DFT results

compound & space group & case & theory & remark & result & measured \\
\hline
K$_3$SbTe$_3$ & P2$_1$3, #198 & - & r2SCAN+rVV10 & - & ρ 3.78 g/cm³; ΔE vs. competing phases -56 meV per atom; E$_{coh}$ 2.80 eV per atom & - \\
LuCr$_2$Ga & Fm$\bar{3}$m, #225 & - & r2SCAN+rVV10 & - & maximum eigenvalue of the hole effective-mass tensor 0.70 mₑ; splitting between the top two valence bands at the VBM 0.00 eV; minimum CB to CB+1 separation ΔE$_{min}$ around the CBM 0.35 eV; minimum energy spacing between the highest and second-highest valence bands near the band edge 0.00 eV & - \\
Lu$_3$Mg$_3$RhPd$_2$ & P$\bar{6}$2m, #189 & - & DFT-PBE & - & ρ 8.13 g/cm³; ΔE vs. competing phases 10 meV per atom; E$_{coh}$ 4.00 eV per atom; electronic DOS g(E$_F$) 0.57 per eV per atom & - \\
Pr$_4$Sc$_3$Rh$_5$O$_{18}$ & P2$_1$, #4 & - & DFT-HSE06 & 4f levels left out & computed lowest direct bandgap 2.54 eV & - \\
LiSc(SO$_4$)$_2$ & P$\bar{4}$, #81 & - & r2SCAN+rVV10 & - & ρ 2.08 g/cm³; ΔE vs. competing phases 137 meV per atom; E$_{coh}$ 4.98 eV per atom & - \\
Cd$_7$Te$_6$I$_2$ & P$\bar{4}$m2, #115 & - & PET-MAD, harmonic (on a structure that the potential relaxed and DFT didn't) & - & lowest Γ-point optical phonon frequency from a machine-learned potential (negative if imaginary) 15 cm-1; highest Γ-point phonon frequency without LO-TO splitting (machine-learning potential) 164 cm-1; MLIP-predicted frequency of the softest cell-doubling mode (negative for an unstable mode) 7 cm-1; most negative phonon frequency (MLIP, 0 if no imaginary modes) 0 cm-1; maximum phonon frequency (machine-learning potential) 164 cm-1; average vibrational frequency calculated with a machine-learned force field 93 cm-1 & - \\
alpha-LiAlO2 & R-3m & - & DFT-r2SCAN & - & static ε$_r$ 11 & - \\
β-magnesium arsenide & - & - & DFT-r2SCAN & - & maximum eigenvalue of the hole effective-mass tensor 1.42 mₑ; splitting between the top two valence bands at the VBM 0.50 eV; minimum CB to CB+1 separation ΔE$_{min}$ around the CBM 0.62 eV; minimum energy spacing between the highest and second-highest valence bands near the band edge 0.41 eV; abs(E$_c$↑ − E$_c$↓) 0.00 eV; splitting between the spin-up and spin-down valence band maxima 0.00 eV & - \\
Ti2RuIr & Fm-3m & - & DFT-PBEsol & - & logarithmic average phonon frequency ω$_{log}$ 13.2 meV; London magnetic penetration depth of the defect-free crystal 67 nm; coherence length ξ of the defect-free superconductor 11 nm; spread of SC gap Δ(k) over the FS 30 %; λ$_{ep}$⟨(ħω)²⟩ 372 meV² & - \\
VNiSb & P6$_3$/mmc, #194 & no spin & DFT-r2SCAN & - & ρ 8.76 g/cm³; E$_{coh}$ 4.03 eV per atom; electronic DOS g(E$_F$) 1.085 per eV per atom & - \\
cubic zinc(II) sulfide & - & - & r2SCAN, Reuss's bound at 300 K & - & r2SCAN Reuss-averaged bulk modulus at 300 K 76.2 GPa & bulk modulus = 77.6 GPa (zincblende) \\
SrMgCdP$_2$ & P3m1, #156 & - & a calculation of masses (PBEsol's bands fitted to HSE06's, without spin-orbit coupling) & - & n-type Fermi surface complexity factor N$_v$*K* from HSE06 7.6; electron density-of-states effective mass (HSE06) 1.47 mₑ; HSE06 conduction-band effective mass in the light-mass direction 0.28 mₑ; largest principal electron effective mass (HSE06) 1.63 mₑ; min[E$_{CB2}$(k) − E$_{CB1}$(k)] for k near the CBM (HSE06) 0.80 eV; assured electron complexity factor (HSE06) 1.1 & - \\
RbNa2B3O6 & C2/c & - & DFT-HSE06 & - & computed lowest direct bandgap 5.66 eV & - \\
NaYGeSe4 & P21/m & - & DFT-r2SCAN & - & net magnetic moment μ 0.0 μ_B/atom & - \\
CsNaO & P4/nmm & - & a calculation of effective masses (r2SCAN on HSE06's structure, without spin-orbit coupling) & or more & maximum eigenvalue of the hole effective-mass tensor 50 mₑ & - \\
LiThSi & P-62m & - & DFT-r2SCAN & - & cell volume per atom 22 Å^3/atom & - \\
Na$_2$Sn$_2$O$_3$ & I2$_1$3, #199 & - & DFT-r2SCAN & - & maximum eigenvalue of the hole effective-mass tensor 0.11 mₑ; splitting between the top two valence bands at the VBM 3.00 eV; minimum CB to CB+1 separation ΔE$_{min}$ around the CBM 0.10 eV; minimum energy spacing between the highest and second-highest valence bands near the band edge 3.00 eV; heavier-carrier mean m* 0.46 mₑ & - \\
Nb$_3$Se$_4$ & P6$_3$/m, #176 & - & DFT-r2SCAN & - & cell volume per atom 22 Å^3/atom & volume = 21.48 Å³/atom (diffraction) \\
LuN$_6$ & P6$_3$/m, #176 & - & DFT-r2SCAN & - & photon-energy span of the optically clear window above the lowest-lying plasmon mode 0.00 eV; width of the hyperbolic energy window 0.42 eV; metric chroma (C*) 23; CIELAB L* 63; CIELAB a* 0.00; b* (yellowness/blueness) -23 & - \\
Li2ScIn & Fm-3m & - & DFT-PBEsol & - & ρ 4.12 g/cm³; electronic DOS g(E$_F$) 0.27 per eV per atom & - \\
Na$_2$AgSb & Cmcm, #63 & - & DFT-HSE06 & - & computed lowest direct bandgap 1.14 eV & - \\
La3GaH & Pm-3m & - & DFT-PBEsol & - & formation energy per atom -0.3 eV per atom & - \\
Li2ZrCl6 & R-3 & - & DFT-HSE06 & - & computed lowest direct bandgap 4.98 eV & - \\
defect chalcopyrite cadmium thioaluminate & I$\bar{4}$, #82 & - & DFT-r2SCAN & - & static ε$_r$ 8 & - \\
tetragonal MnFeAs & - & - & DFT-r2SCAN & - & formation energy per atom -0.3 eV per atom & - \\
LaSeBr & Pnma & pH: 7 & a Pourbaix diagram (r2SCAN+rVV10, with tabulated energies of ions and oxides) & - & ΔG$_{pbx}$ (pH 7, 1.23 V) 2.39 eV per atom; fraction of non-O, non-H atoms dissolved or released as gas at pH 7 and 1.23 V 100 %; volume of O-bearing solid corrosion products normalized to the volume of material consumed (pH 7, 1.23 V) 0.0 & - \\
Li$_2$SiN$_2$ & I$\bar{4}$2d, #122 & - & r2SCAN+rVV10 & - & net magnetic moment μ 0.0 μ_B/atom & - \\
K3NbWO7 & Cmc21 & - & at 0 K, r2SCAN+rVV10 & - & largest linear electro-optic coefficient at constant strain 35.87 pm/V; maximum clamped electro-optic figure of merit n³r 312.4 pm/V; clamped (n³r/ε)_max with ε along the field 12.81 pm/V & - \\
GeAsSe & C2/m, #12 & - & r2SCAN+rVV10 & - & cell volume per atom 28 Å^3/atom & GeAsSe (Pnna): volume = 24.94 Å³/atom (diffraction) \\
tetragonal molybdenum monoboride & - & - & DFT (LDA) & - & TDDFT absorption depth at 30.4 nm 8.9 nm; TDDFT absorption depth at 58.4 nm 6.1 nm; reflectance at a wavelength of 30.4 nm from time-dependent density functional theory 2.16 %; reflectance at a wavelength of 58.4 nm from time-dependent density functional theory 35.4 % & - \\
Mg$_3$NiPd$_2$Sn$_3$ & I$\bar{4}$m2, #119 & - & r2SCAN, for the best-conducting or the mean polarisation & above a zero of ε1 at 2.76 eV that is too damped to count & lowest plasmon energy for the most conductive or the average polarisation 14.46 eV & - \\
Li2PdH4 & P42/mnm & - & DFT-r2SCAN & - & formation energy per atom -0.3 eV per atom & - \\